DFT results

r²SCAN predicts that IO2 (iodine dioxide) [P21/c, monoclinic] has a volume per atom of 16.7 A^3/atom. In the lab, it shows a volume of 16.22 Å³/atom (298 K, diffraction). r²SCAN predicts that RuZnP [P4/nmm, tetragonal] has a volume per atom of 14.6 A^3/atom.